{"compound": "cubic Al2NiMo", "space_group": "No. 225", "method": "DFT (PBEsol)", "lowest optical phonon frequency at Γ (imaginary shown as negative) [cm-1]": 184.5, "λep": 0.757, "electron mean free path λ (300 K) [nm]": 2.821}
{"compound": "cubic MoVNb2", "space_group": "No. 225", "method": "AM05", "lowest optical phonon frequency at Γ (imaginary shown as negative) [cm-1]": 213.7}
{"compound": "trigonal Al3Ga3TeSe2S3", "space_group": "No. 157", "system": "+2% biaxial strain in the (0001) plane", "method": "r2SCAN+D3(BJ)", "lowest optical phonon frequency at Γ (imaginary shown as negative) [cm-1]": 69.72}
{"compound": "stannite ZnCu2GeTe4", "observed": "thermal conductivity 3.8 W/(m K) (295 K, less the electrons' part, room-temperature lattice conductivity)", "method": "DFT (PBEsol)", "lowest optical phonon frequency at Γ (imaginary shown as negative) [cm-1]": 51.39, "κl,avg (300 K) [W m-1 K-1]": 10.47, "κph(300 K) perpendicular to the c axis [W m-1 K-1]": 10.92, "lattice thermal conductivity in the c direction at 300 K [W m-1 K-1]": 9.562, "average κL at 300 K (isotopically pure) [W m-1 K-1]": 10.77}
{"compound": "hexagonal Mn2Ge", "space_group": "No. 194", "system": "+1% biaxial strain in the (0001) plane, other dimensions held", "method": "r2SCAN meta-GGA", "lowest optical phonon frequency at Γ (imaginary shown as negative) [cm-1]": 112.9}
{"compound": "tetragonal AuAgTi", "space_group": "No. 107", "method": "r2SCAN meta-GGA", "lowest optical phonon frequency at Γ (imaginary shown as negative) [cm-1]": 133.3}
{"compound": "cubic WGe", "space_group": "No. 198", "system": "-4.5% uniaxial strain along [111]", "method": "r2SCAN meta-GGA", "lowest optical phonon frequency at Γ (imaginary shown as negative) [cm-1]": 80.92}
{"compound": "orthorhombic Ag3Pd5", "space_group": "No. 65", "system": "-0.8% uniaxial strain along [010]", "method": "EAM (force field)", "lowest optical phonon frequency at Γ (imaginary shown as negative) [cm-1]": 78.57}